formula, space group, system, method, remark, result, experiment
TiNb2N3, Cmcm, -, r2SCAN, -, lattice constant a 2.963 Å; lattice constant b 15.36 Å; lattice constant c 5.422 Å; density 7.419 g/cm³; mean distance to the nearest neighbour 2.172 Å; shortest distance between two atoms 2.153 Å, -
ordered W₀.₇₅Mo₀.₂₅Si₂, "Immm, #71", "neutral Si monovacancy (site 2 of 3), 36-atom host supercell", PBE, -, density of states within about 0.4 eV of the Fermi level 0.296 states/eV per atom, -
quartz-type GeO₂, -, -, PBEsol, -, lattice constant a 4.988 Å; lattice constant c 5.691 Å; density 4.251 g/cm³, "a = 4.97, c = 5.65 Å (low-quartz structure, hexagonal), density = 4.228 g/cm³ (α-quartz type, 298 K)"
h-PRuZr, "P6̄2m, #189", "As substitutional on P (next to 3 Ru and 6 Zr), x_As = 11.1%", r2SCAN, -, lattice constant a 6.472 Å; lattice constant c 3.811 Å; mean distance from the doped site to its 9 nearest neighbours 2.697 Å; change in volume per atom 0.897 %, -
ZrSeTe, R3m, "sheet, 1 layer", PBE+D3(BJ), -, cleavage energy 0.42 J/m2, -
BGaP₂, "R3m, #160", "Zn substitutional on Ga, biaxial ε∥ = +1% in (0001) ({111} in cubic indices), 1/7 substitution", PBE, -, lattice constant a 3.581 Å; lattice constant c 17.75 Å; mean distance from the doped site to its 4 nearest neighbours 2.290 Å; change in volume per atom 0.443 %, -
Al₂As₃Ga, "P3m1, #156", -, HSE06@PBE, -, theoretical smallest direct gap 1.913 eV, -
O₈S₂V, "R3, #146", -, r2SCAN, -, lattice constant a 8.233 Å; lattice constant c 22.05 Å, -
LiH, Fm-3m, "neutral H vacancy, 54-atom cell", LDA, -, net spin moment of the cell 1 μB; largest spin moment on one atom 0.089 μB, -
O₄RuTi, "Cmmm, #65", -, SevenNet-l3i5 (machine-learned potential), -, volume 10.8 Å³/atom, -
(112̄0)-oriented Cd₂IP surface, "P3m1, #156", 6.5 Å slab, PBE, -, electron affinity 3.75 eV, -
zinc-blende AsGa, "F4̄3m, #216", -, PBE, -, shear modulus (Hill average) 40.03 GPa; Young's modulus (Hill average) 98.17 GPa; elastic constant C11 97.34 GPa; elastic constant C12 40.98 GPa; elastic constant C44 50.64 GPa; transverse speed of sound in a polycrystal 2.813 km/s, "shear modulus = 46.6 GPa, Young's modulus = 118 GPa, C11 = 118.1 GPa, C12 = 53.8 GPa (cubic, single crystal), C44 = 59.4 GPa (zincblende, single crystal, pure), transverse speed of sound = 3.35 km/s (single crystal, 300 K, piezoelectrically active shear mode)"
Sc4InN5, C2/m, -, PBEsol, -, theoretical widest gap near the Fermi level 0.678 eV; theoretical gap between filled and empty levels 0.678 eV, -
BiCuOSe, "P4/nmm, #129", -, PBE, -, lattice constant a 3.955 Å; lattice constant c 9.101 Å, "a = 3.926, c = 8.918 Å (ZrCuSiAs-type tetragonal, ceramic, 300 K, XRD Rietveld refinement)"
(112̄0)-oriented GeMgN₂ surface, "P3m1, #156", 4.8 Å slab, PBEsol, -, electron affinity 4.35 eV, -
Ge₂Si, "C2/m, #12", -, r2SCAN, -, shortest distance between two atoms other than H 2.349 Å, -
La3InC, Pm-3m, -, PBE, -, density of states within about 0.4 eV of the Fermi level 0.734 states/eV per atom, -
FeMoSi₂, -, "(001) film, around 9 Å in thickness, indices relative to the ordered structure's axes", PBE, -, work function 3.84 eV, -
AuIn₂Sn₂, "C2/m, #12", -, PBE, -, formation energy -0.03 eV/atom, -
(110)-oriented chalcopyrite As₂CdGe surface, -, 8.4 Å slab, PBEsol, -, electron affinity 4.44 eV, -
HfMoO₅, "Pm, #6", -, PBEsol, -, lattice constant a 3.921 Å; lattice constant b 3.759 Å; lattice constant c 6.461 Å; density 6.247 g/cm³; mean distance to the nearest neighbour 1.877 Å; mean distance from Mo to its 6 nearest neighbours 1.919 Å, -
MoSe₂Te₂W, "P3m1, #156", "neutral Mo monovacancy, pure-element reservoirs, 24-atom supercell", LDA, doubtful: it includes the strain energy of another functional's geometry, formation energy 4.02 eV, -
CdZnSSe, R3m, -, PBE, doubtful: it includes the strain energy of another functional's geometry, formation energy -0.61 eV/atom, -
body-centered cubic Ta, -, "Mn at a substitutional site, x_Mn = 6.25%", PBE, -, lattice constant a 3.289 Å; mean distance from the doped site to its 8 nearest neighbours 2.780 Å; change in volume per atom -2.405 %, -
C₂SiTa, "P6₃mc, #186", "P substitutional on C (next to 4 Ta), on 1 of 24 sublattice sites", PBE, -, density of states within about 0.4 eV of the Fermi level 0.285 states/eV per atom, -
2H-Se₂W, "P6₃/mmc, #194", "Fe substitutional on W, 25% Fe-doped, under +4.5% (0001) epitaxial strain", rev-vdW-DF2, "doubtful: the moment doesn't fit the electron count, so bands are partly filled on this k-mesh", net spin moment of the cell 1.531 μB; largest spin moment on one atom 1.650 μB, -
(010)-oriented BaBiPd₂Sb surface, "Pmm2, #25", 12.2 Å slab, PBE, -, mean distance to the nearest neighbour 2.857 Å; distance between the film's outermost nuclei 10.27 Å; shortest distance between two atoms 2.641 Å, -
In4PAs2Sb, Pm, "neutral Sb interstitial, 32-atom cell, from the pure elements", PBEsol, doubtful, formation energy 2.45 eV, -
RuIrGe2, Pmn21, "(010) surface, 11.8 Å film", PET-MAD-S 1.6 (machine-learned potential), -, surface energy 2.24 J/m2, -
Hf₃Se₈Sn, "P3̄m1, #164", "sheet, number of layers: 2", LDA, -, density of states within about 0.2 eV of the Fermi level 0.160 states/eV per atom, -
Ga₂InSb₃, "P3m1, #156", "neutral Ga on the In site, pure-element reservoirs, 24-atom supercell", PBE+D3(BJ), doubtful: it includes the strain energy of another functional's geometry, formation energy -0.09 eV, -
beta-N₄Si₃, -, -, r2SCAN, -, theoretical widest gap near the Fermi level 4.992 eV; theoretical gap between filled and empty levels 4.992 eV, N4Si3 (amorphous): band gap = 5.0 eV (stoichiometric)